Q: What does r2SCAN give for Cu2ZnSiS4 (Pmn21)?
A: The dν/dP of the highest-wavenumber mode is 6.4 cm-1/GPa, the Gruneisen parameter of the highest phonon mode is 1.08, the min. Grüneisen γ (modes ≥ 50 cm-1) is -0.8 and the bulk modulus B is 87 GPa.

Q: What does r2SCAN give for Nb4N5 (I4/m)?
A: The dν/dP of the highest-wavenumber mode is 4.0 cm-1/GPa, the Gruneisen parameter of the highest phonon mode is 1.78, the min. Grüneisen γ (modes ≥ 50 cm-1) is -0.09 and the bulk modulus B is 287 GPa.

Task: estimate the r2SCAN result for MoRu7 (P-6m2).
Answer: dν/dP of the highest-wavenumber mode 2.1 cm-1/GPa, Gruneisen parameter of the highest phonon mode 2.86, min. Grüneisen γ (modes ≥ 50 cm-1) 1.89 and bulk modulus B 328 GPa

Task: estimate the r2SCAN+rVV10 result for gamma-InSe (R3m).
Answer: dν/dP of the highest-wavenumber mode 4.7 cm-1/GPa, Gruneisen parameter of the highest phonon mode 0.52, min. Grüneisen γ (modes ≥ 50 cm-1) 0.32 and bulk modulus B 25 GPa
When it is measured, the bulk modulus is 24 GPa (γ, single crystal, single-crystal XRD).

Task: estimate the r2SCAN result for GdTiGe (I4/mmm).
Answer: dν/dP of the highest-wavenumber mode 3.9 cm-1/GPa, Gruneisen parameter of the highest phonon mode 1.36, min. Grüneisen γ (modes ≥ 50 cm-1) 0.88 and bulk modulus B 88 GPa

Q: What does r2SCAN give for Cu3TaSe2S2 (Cmm2)?
A: The dν/dP of the highest-wavenumber mode is -0.2 cm-1/GPa, the Gruneisen parameter of the highest phonon mode is -0.02, the min. Grüneisen γ (modes ≥ 50 cm-1) is -0.2 and the bulk modulus B is 40 GPa.

Q: What does r2SCAN+U give for BiNi2BP2O10 (P2_1/m)?
A: The dν/dP of the highest-wavenumber mode is 3.9 cm-1/GPa, the Gruneisen parameter of the highest phonon mode is 0.40, the min. Grüneisen γ (modes ≥ 50 cm-1) is -0.1 and the bulk modulus B is 121 GPa.

Q: What does r2SCAN give for KCu(CO3)F (Pmc2_1)?
A: The dν/dP of the highest-wavenumber mode is 5.7 cm-1/GPa, the Gruneisen parameter of the highest phonon mode is 0.21, the min. Grüneisen γ (modes ≥ 50 cm-1) is 0.02 and the bulk modulus B is 58 GPa.

Q: What does r2SCAN give for Sr2Ta2O7 (Cmcm)?
A: The dν/dP of the highest-wavenumber mode is 6.6 cm-1/GPa, the Gruneisen parameter of the highest phonon mode is 1.01, the min. Grüneisen γ (modes ≥ 50 cm-1) is -0.33 and the bulk modulus B is 134 GPa.

Q: What does r2SCAN give for Ti4C3N (R-3m)?
A: The dν/dP of the highest-wavenumber mode is 3.1 cm-1/GPa, the Gruneisen parameter of the highest phonon mode is 1.12, the min. Grüneisen γ (modes ≥ 50 cm-1) is 1.12 and the bulk modulus B is 271 GPa.

Q: What does r2SCAN give for AgAl3As2Se2 (P-4m2)?
A: The dν/dP of the highest-wavenumber mode is 5.5 cm-1/GPa, the Gruneisen parameter of the highest phonon mode is 0.91, the min. Grüneisen γ (modes ≥ 50 cm-1) is -0.8 and the bulk modulus B is 66 GPa.

Q: What does r2SCAN give for SmPd2Al3 (P6/mmm)?
A: The dν/dP of the highest-wavenumber mode is 6.7 cm-1/GPa, the Gruneisen parameter of the highest phonon mode is 1.84, the min. Grüneisen γ (modes ≥ 50 cm-1) is -0.2 and the bulk modulus B is 120 GPa.

Task: estimate the r2SCAN+rVV10 result for Ag2InAlSe4 (I-4).
Answer: dν/dP of the highest-wavenumber mode 8.2 cm-1/GPa, Gruneisen parameter of the highest phonon mode 1.35, min. Grüneisen γ (modes ≥ 50 cm-1) -0.1 and bulk modulus B 58 GPa

Q: What does r2SCAN+U give for Ni3O4 (Cmmm)?
A: The dν/dP of the highest-wavenumber mode is 1.7 cm-1/GPa, the Gruneisen parameter of the highest phonon mode is 0.44, the min. Grüneisen γ (modes ≥ 50 cm-1) is 0.35 and the bulk modulus B is 163 GPa.

Q: What does r2SCAN give for Co7NiSi16 (Fm-3m)?
A: The dν/dP of the highest-wavenumber mode is 4.0 cm-1/GPa, the Gruneisen parameter of the highest phonon mode is 1.96, the min. Grüneisen γ (modes ≥ 50 cm-1) is 1.2 and the bulk modulus B is 195 GPa.

Q: What does r2SCAN give for Ag2CuSbS4 (I-42m)?
A: The dν/dP of the highest-wavenumber mode is 6.9 cm-1/GPa, the Gruneisen parameter of the highest phonon mode is 1.29, the min. Grüneisen γ (modes ≥ 50 cm-1) is -0.2 and the bulk modulus B is 61 GPa.

Q: What does r2SCAN give for Hf2CN (R-3m)?
A: The dν/dP of the highest-wavenumber mode is 3.2 cm-1/GPa, the Gruneisen parameter of the highest phonon mode is 1.28, the min. Grüneisen γ (modes ≥ 50 cm-1) is 1.28 and the bulk modulus B is 263 GPa.

Q: What does r2SCAN give for thortveitite-type Zn2V2O7?
A: The dν/dP of the highest-wavenumber mode is 1.8 cm-1/GPa, the Gruneisen parameter of the highest phonon mode is 0.16 and the bulk modulus B is 83 GPa.
Experiment gives Zn2V2O7 (C2/c) a bulk modulus of 58 GPa (powder, synchrotron XRD under pressure).

Task: estimate the r2SCAN result for Sr7Ir4O19 (P-1).
Answer: dν/dP of the highest-wavenumber mode 6.5 cm-1/GPa, Gruneisen parameter of the highest phonon mode 0.91, min. Grüneisen γ (modes ≥ 50 cm-1) 0.37 and bulk modulus B 107 GPa

Q: What does r2SCAN give for SrZnSbF (P4/nmm)?
A: The dν/dP of the highest-wavenumber mode is 7.0 cm-1/GPa, the Gruneisen parameter of the highest phonon mode is 1.35, the min. Grüneisen γ (modes ≥ 50 cm-1) is 0.9 and the bulk modulus B is 50 GPa.

Q: What does r2SCAN give for Rh5Ge3 (Pbam)?
A: The dν/dP of the highest-wavenumber mode is 3.0 cm-1/GPa, the Gruneisen parameter of the highest phonon mode is 1.80, the min. Grüneisen γ (modes ≥ 50 cm-1) is 0.4 and the bulk modulus B is 172 GPa.

Q: What does r2SCAN give for Rh2VSn (I4/mmm)?
A: The dν/dP of the highest-wavenumber mode is 2.2 cm-1/GPa, the Gruneisen parameter of the highest phonon mode is 1.86, the min. Grüneisen γ (modes ≥ 50 cm-1) is 1.8 and the bulk modulus B is 190 GPa.

Task: estimate the r2SCAN result for Nb4Co2C (Fd-3m).
Answer: dν/dP of the highest-wavenumber mode 4.0 cm-1/GPa, Gruneisen parameter of the highest phonon mode 1.33, min. Grüneisen γ (modes ≥ 50 cm-1) -0.3 and bulk modulus B 216 GPa

Q: What does r2SCAN give for Ti3Si2 (P4/mbm)?
A: The dν/dP of the highest-wavenumber mode is 5.6 cm-1/GPa, the Gruneisen parameter of the highest phonon mode is 1.82, the min. Grüneisen γ (modes ≥ 50 cm-1) is 0.82 and the bulk modulus B is 149 GPa.

Q: What does r2SCAN give for Ruddlesden–Popper Sr3Ti2O7 (I4/mmm)?
A: The dν/dP of the highest-wavenumber mode is 6.3 cm-1/GPa, the Gruneisen parameter of the highest phonon mode is 1.41, the min. Grüneisen γ (modes ≥ 50 cm-1) is 0.29 and the bulk modulus B is 154 GPa.

Q: What does r2SCAN+rVV10 give for Sn3Se2S2 (C2/m)?
A: The dν/dP of the highest-wavenumber mode is 9.0 cm-1/GPa, the Gruneisen parameter of the highest phonon mode is 0.66, the min. Grüneisen γ (modes ≥ 50 cm-1) is -0.3 and the bulk modulus B is 21 GPa.

Task: estimate the r2SCAN result for ZrPdGe (Pnma).
Answer: dν/dP of the highest-wavenumber mode 3.1 cm-1/GPa, Gruneisen parameter of the highest phonon mode 2.00, min. Grüneisen γ (modes ≥ 50 cm-1) 1.6 and bulk modulus B 160 GPa

Q: What does r2SCAN give for YAuSi (P63/mmc) (remark: In frozen waves, with the same functional and other k-points, the mode nearest to the one at 6 cm⁻¹ lies at 19i, so that frequency is doubtful)?
A: The dν/dP of the highest-wavenumber mode is 4.5 cm-1/GPa, the Gruneisen parameter of the highest phonon mode is 1.38, the min. Grüneisen γ (modes ≥ 50 cm-1) is 0.92 and the bulk modulus B is 99 GPa.

Task: estimate the r2SCAN result for ZrRuSb (F-43m).
Answer: dν/dP of the highest-wavenumber mode 2.4 cm-1/GPa, Gruneisen parameter of the highest phonon mode 1.94, min. Grüneisen γ (modes ≥ 50 cm-1) 1.94 and bulk modulus B 147 GPa

Q: What does r2SCAN+rVV10 give for AgCr2Te4 (Fd-3m)?
A: The dν/dP of the highest-wavenumber mode is 6.9 cm-1/GPa, the Gruneisen parameter of the highest phonon mode is 1.68, the min. Grüneisen γ (modes ≥ 50 cm-1) is -0.1 and the bulk modulus B is 59 GPa.

Task: estimate the r2SCAN result for Ba2TiGe2O8 (P4bm).
Answer: dν/dP of the highest-wavenumber mode 2.6 cm-1/GPa, Gruneisen parameter of the highest phonon mode 0.21, min. Grüneisen γ (modes ≥ 50 cm-1) -1.7 and bulk modulus B 73 GPa

Q: What does r2SCAN give for calcium ferrite-type CaAl2O4 (Pnma)?
A: The dν/dP of the highest-wavenumber mode is 3.4 cm-1/GPa, the Gruneisen parameter of the highest phonon mode is 0.88, the min. Grüneisen γ (modes ≥ 50 cm-1) is 0.86 and the bulk modulus B is 204 GPa.